Calculated properties

Task: estimate the r2SCAN result for ordered BaZr0.5Ti0.5O3 [No. 123] (m/n superlattice, m = 1, n = 1).
Answer: calculated band gap 2.22 eV
Measurements on BaZr0.5Ti0.5O3 (alloy, Pm-3m) find a band gap of 3.3 eV (diffuse reflectance).

Q: What does LDA give for an ultrathin sheet of TiSeTe (remark: doubtful: it includes the strain energy of another functional's geometry)?
A: The enthalpy of formation is -0.87 eV atom⁻¹.

Task: estimate the PBE result for Al2GaP2As [Imm2].
Answer: density ρ 3.318 g/cc, mean nearest-neighbor separation 2.399 Å, lattice parameter a 3.949 Å, lattice constant b 11.84 Å, c-axis lattice parameter 5.576 Å and average bond length from Al to its 4 closest atoms 2.412 Å

Task: estimate the PBEsol result for ordered Hf1.5Zr1.5O [No. 150] (m/n superlattice, m = 1, n = 1).
Answer: density ρ 10.24 g/cc, mean nearest-neighbor separation 2.232 Å, lattice parameter a 5.546 Å, c-axis lattice parameter 5.118 Å, average bond length from Zr to its 2 closest atoms 2.261 Å and average bond length from Hf to its 2 closest atoms 2.215 Å

Q: What does SCAN give for RuRhCoNi [Pm] (1 + 1 superlattice)?
A: The average DOS within approximately ±0.4 eV of the Fermi level is 1.024 states/eV per atom, the spin polarization ratio near the Fermi energy is -17.36 % and the largest local spin magnetic moment μ_spin is 2.087 μB.

Q: What does PBEsol give for Be2Fe2CoNiSi2 [No. 115] (m/n superlattice, m = 1, n = 1)?
A: The density ρ is 6.660 g/cc, the mean nearest-neighbor separation is 2.298 Å, the lattice parameter a is 3.766 Å, the c-axis lattice parameter is 5.335 Å, the average bond length from Co to its 8 closest atoms is 2.288 Å and the average bond length from Ni to its 8 closest atoms is 2.327 Å.

Q: What does PET-MAD-S 1.6 (machine-learned potential) give for ordered InP0.5Sb0.5 [No. 115]?
A: The volume is 30.1 Å3/atom.

Q: What does PBE give for VGeO4 [No. 65] (m/n superlattice, m = 1, n = 1) (remark: doubtful)?
A: The average DOS within approximately ±0.4 eV of the Fermi level is 0.381 states/eV per atom and the spin polarization ratio near the Fermi energy is 87.01 %.

Q: What does PBE give for InSn [P4/mmm] (3 + 3 superlattice)?
A: The density ρ is 6.949 g/cc, the mean nearest-neighbor separation is 3.360 Å, the lattice parameter a is 3.360 Å, the c-axis lattice parameter is 14.83 Å, the average bond length from In to its 12 closest atoms is 3.418 Å and the average bond length from Sn to its 12 closest atoms is 3.393 Å.

Q: What does PBE+D3(BJ) give for an ultrathin sheet of MoSeTe?
A: The lattice parameter a is 3.392 Å, the mean nearest-neighbor separation is 2.600 Å and the geometric thickness (center to center of the outermost atoms) is 3.498 Å.

Task: estimate the SevenNet-l3i5 (machine-learned potential) result for ordered Sn0.5Si0.5O2 [No. 216].
Answer: Poisson's ratio (Voigt–Reuss–Hill average) 0.400, longitudinal sound speed in the polycrystalline material 7.022 km s⁻¹, polycrystalline transverse sound velocity 2.864 km s⁻¹ and Θ_D (elastic) 340.6 K

Q: What does PBE+D3 give for a sheet of InSbTe3 (two layers, parallel, Te over a deeper Te) (remark: doubtful)?
A: The electron affinity χ is 4.23 eV.

Task: estimate the r2SCAN result for ordered In0.25Al0.75As0.5P0.5 [No. 38] (m/n superlattice, m = 3, n = 3).
Answer: directionally averaged hole effective mass (harmonic mean) 0.304 m₀

Q: What does PBEsol give for GaAlAs2 [Pmc21]?
A: The directionally averaged hole effective mass (harmonic mean) is 0.183 m₀.

Q: What does PET-OMat-S (machine-learned potential) give for TaWN [R-3m] (2 + 2 superlattice)?
A: The stiffness matrix element C44 is 74.34 GPa.

Q: What does rev-vdW-DF2 give for an ultrathin sheet of PbSb2Te4?
A: The lattice parameter a is 4.360 Å, the mean nearest-neighbor separation is 3.097 Å and the geometric thickness (center to center of the outermost atoms) is 11.27 Å.

Task: estimate the LDA result for an ultrathin sheet of indium monotelluride (two monolayers stacked with a 180° twist, tellurium above tellurium).
Answer: electron affinity χ 4.14 eV

Task: estimate the PBE+D3(BJ) result for ordered HfSTe0.5Se0.5 [No. 156] (m/n superlattice, m = 4, n = 4).
Answer: average DOS within approximately ±0.4 eV of the Fermi level 0.163 states/eV per atom

Task: estimate the optB88-vdW result for a sheet of PbBr2 (two layers, parallel, Br over Br).
Answer: IP 7.14 eV

Task: estimate the PBEsol result for HgZnSiSe2S2 [No. 81] (m/n superlattice, m = 2, n = 2).
Answer: volume 22.8 Å3/atom

Q: What does r2SCAN give for ordered PtS0.5Se0.5Te [No. 156] (remark: doubtful: it includes the strain energy of another functional's geometry)?
A: The enthalpy of formation is -0.35 eV atom⁻¹.

Q: What does r2SCAN give for TiNbTa2Si8 [No. 21] (m/n superlattice, m = 1, n = 1)?
A: The average DOS within approximately ±0.4 eV of the Fermi level is 0.291 states/eV per atom.

Q: What does HSE06 give for ordered In0.5Ga0.5Sb0.25As0.75 [No. 160]?
A: The calculated band gap is 0.00 eV.

Task: estimate the r2SCAN result for ordered Pb2CSi0.5Ge0.5 [No. 6] (m/n superlattice, m = 1, n = 1).
Answer: average DOS within approximately ±0.4 eV of the Fermi level 0.223 states/eV per atom

Q: What does PBEsol give for ordered Mg0.25Zn0.25Cd0.5O [No. 51] (m/n superlattice, m = 2, n = 2)?
A: The average DOS within approximately ±0.4 eV of the Fermi level is 0.023 states/eV per atom.

Q: What does optB88-vdW give for a sheet of ZrSSe (two layers, turned 180°, S over Se)?
A: The calculated minimum direct band gap is 0.977 eV.

Q: What does MACE-MPA-0 (machine-learned potential) give for ordered AgAl0.5In0.5Te2 [No. 82] (m/n superlattice, m = 1, n = 1)?
A: The Voigt–Reuss–Hill shear modulus is 12.81 GPa, the isotropic Young's modulus in the Voigt–Reuss–Hill (VRH) scheme is 34.49 GPa, the maximum zone-centre vibrational frequency of the computational cell is 269.9 cm^-1, the Poisson's ratio (Voigt–Reuss–Hill average) is 0.347, the longitudinal sound speed in the polycrystalline material is 3.178 km s⁻¹ and the polycrystalline transverse sound velocity is 1.539 km s⁻¹.

Task: estimate the PBE+D3(BJ) result for an ultrathin sheet of cadmium iodide.
Answer: enthalpy of formation -0.81 eV atom⁻¹

Q: What does PBE give for GaAlCO [No. 156]?
A: The enthalpy of formation is -0.74 eV atom⁻¹.

Q: What does PBE give for a sheet of PtS2 (two layers, parallel, S over S)?
A: The IP is 6.02 eV.

Q: What does PBE+D3(BJ) give for ordered Zr0.5Ti0.5SeS [No. 156] (m/n superlattice, m = 4, n = 4)?
A: The average DOS within approximately ±0.4 eV of the Fermi level is 0.237 states/eV per atom, the Voigt–Reuss–Hill shear modulus is 28.86 GPa, the isotropic Young's modulus in the Voigt–Reuss–Hill (VRH) scheme is 69.49 GPa and the Poisson's ratio (Voigt–Reuss–Hill average) is 0.204.

Task: estimate the PBEsol result for Pd2BiSn [P-6m2].
Answer: average DOS within approximately ±0.4 eV of the Fermi level 0.440 states/eV per atom